Within r2SCAN+rVV10, cubic LiSbS2 in Fd-3m, #227 is found to have a calculated least direct gap of 1.83 eV. Within HSE06 hybrid DFT, hexagonal Y(NH2)3 in P6_3, #173 is found to have a calculated least direct gap of 3.95 eV. tetragonal BaAg2TiS4 in I-42m, #121 was studied in HSE06 hybrid DFT, where its calculated least direct gap equals 1.37 eV. Rb2TlSbSe3 in P213 was studied in HSE06 hybrid DFT, where its calculated least direct gap equals 2.48 eV. orthorhombic LiSrLaSe3 in Imm2, #44 was studied in HSE06 hybrid DFT, where its calculated least direct gap equals 3.11 eV. Within HSE06 hybrid DFT, antiperovskite K3AuO is found to have a calculated least direct gap of 1.52 eV. tetragonal PbPdF4 in I4/mcm, #140 was studied in HSE06 hybrid DFT, where its calculated least direct gap equals 3.38 eV. Within r2SCAN+rVV10, cubic Na3AuO in Pm-3m, #221 is found to have a calculated least direct gap of 1.33 eV. KAgO in I4/mmm was studied in HSE06 hybrid DFT, where its calculated least direct gap equals 2.94 eV. α-NaFeO2-type SrHfN2 in R-3m was studied in HSE06 hybrid DFT, where its calculated least direct gap equals 1.83 eV. monoclinic ReAlSi in Cm, #8 was studied in HSE06 hybrid DFT, where its calculated least direct gap equals 1.11 eV. tetragonal Cs2Sn2O3 in I4/mmm, #139 (no spin) was studied in r2SCAN+rVV10, where its calculated least direct gap equals 2.03 eV. rhombohedral InGe2Se2Br3 in R3m, #160 was studied in HSE06 hybrid DFT, where its calculated least direct gap equals 2.02 eV. SnOBr2 in Immm was studied in HSE06 hybrid DFT, where its calculated least direct gap equals 2.43 eV. triclinic (C4H5O2N3)(NH3) in P1, #1 was studied in r2SCAN+D4, where its calculated least direct gap equals 2.91 eV. orthorhombic ScSeCl in Pmmn, #59 was studied in HSE06 hybrid DFT, where its calculated least direct gap equals 2.39 eV. monoclinic Sr2BiNbO6 in Pc, #7 was studied in HSE06 hybrid DFT, where its calculated least direct gap equals 3.77 eV, its calculated band gap with spin-orbit coupling equals 3.32 eV, its density equals 6.38 g/cm³ and its energy above competing phases equals 47 meV/atom. Tl2NiMnO6 in R3 was studied in HSE06 hybrid DFT, where its calculated least direct gap equals 2.43 eV and its density equals 9.25 g/cm³. Within r2SCAN meta-GGA, Ca2ReH7 in Imm2 is found to have a calculated least direct gap of 2.67 eV. rhombohedral AuAlS2 in R-3m, #166 was studied in HSE06 hybrid DFT, where its calculated least direct gap equals 3.02 eV. orthorhombic CaHSeI in Ima2, #46 was studied in r2SCAN meta-GGA, where its calculated least direct gap equals 3.90 eV. tetragonal KAlH4 in I4_1/a, #88 was studied in HSE06 hybrid DFT, where its calculated least direct gap equals 6.12 eV. ZnGeAs2 in P-4m2 was studied in HSE06 hybrid DFT, where its calculated least direct gap equals 0.19 eV, its density equals 5.26 g/cm³ and its energy above competing phases equals 30 meV/atom. As measured, ZnGeAs2 (I-42d) has a band gap of 1.15 eV. As measured, ZnGeAs2 (chalcopyrite, I-42d) has a density of 5.32 g/cm³. Within HSE06 hybrid DFT, monoclinic HgP4 in P2/m, #10 is found to have a calculated least direct gap of 0.92 eV. Within r2SCAN meta-GGA, tetragonal SrAl2O4 in I422, #97 is found to have a calculated least direct gap of 5.21 eV. When SrAl2O4 (P21) is measured, the optical gap is 6.5 eV (onset of fundamental absorption in VUV spectra). Within HSE06 hybrid DFT, Zr2N2IBr in Pmm2 is found to have a calculated least direct gap of 2.32 eV. Within HSE06 hybrid DFT, SrSnS2 in Pm is found to have a calculated least direct gap of 0.40 eV. Within HSE06 hybrid DFT, SrYInTe3 in C2/m is found to have a calculated least direct gap of 1.13 eV, a density of 5.35 g/cm³ and an energy above competing phases of 46 meV/atom. CaC2-type BaO2 was studied in HSE06 hybrid DFT, where its calculated least direct gap equals 3.82 eV. ternary skutterudite Ge3Ir2S3 was studied in HSE06 hybrid DFT, where its calculated least direct gap equals 1.85 eV. NaAgBi2S4 in C2/m was studied in HSE06 hybrid DFT, where its calculated least direct gap equals 2.07 eV. orthorhombic KLuZnPo3 in Cmcm, #63 was studied in HSE06 hybrid DFT, where its calculated least direct gap equals 1.50 eV.